Computed values

formula	space group	system	theory	result	experimental value
calcium bismuth oxide (CaBi2O4)	#15	-	DFT (r2SCAN)	modulus of rigidity (G) 21 GPa; tensile modulus 52 GPa	-
Hf-W-Re compound Hf2W3Re	#166	-	DFT (r2SCAN)	ΔEf -0.26 eV/atom	-
Co-Ni-Pt compound Co4NiPt4	#63	-	DFT (r2SCAN)	maximum local magnetic moment 2.17 Bohr magnetons; volume magnetization μ0M 1.03 T; magnitude of the spin polarization at the Fermi level 61 %; lowest energy among non-FM spin configurations, referenced to FM 46 meV per magnetic atom	-
lithium thorium zirconium nitride (Li6ThZr2N6)	#162	-	hybrid DFT (HSE06)	theoretical Eg^dir 3.44 eV; theoretical band gap including spin-orbit coupling 2.98 eV	-
hafnium zirconium nitride (HfZrN2)	#123	(110) slab, slab: large	RPBE	Ead of H using RPBE -0.33 eV	-
LiPbB5O10	#14	-	DFT (r2SCAN)	volume per atom 9.0 A^3/atom	-
lithium scandium oxide (LiScO2)	#166	(0001) slab	DFT (r2SCAN)	surface formation energy 0.87 J/m²	-
Ba2GeSiN4	#36	-	DFT (r2SCAN)	ΔEf -0.74 eV/atom	-
ZnV2O6	C2/m	-	HSEsol	theoretical Eg^dir 4.14 eV; crystal density 3.94 g/cm³; E_compound − E_competing phases 7 meV/atom	smallest direct gap 2.6 eV (powder, diffuse reflectance); ZnV2O6 (C2): density 4350 kg/m³
Ti4GeN2(130) surface	#63	-	DFT (r2SCAN)	work function φ 3.79 eV	-
yttrium magnesium germanide (YMg5Ge)	#139	-	DFT (r2SCAN)	compression modulus 51 GPa	-
Ru-Al compound RuAl2	#70	(001) slab	DFT (r2SCAN)	surface formation energy 2.07 J/m²	-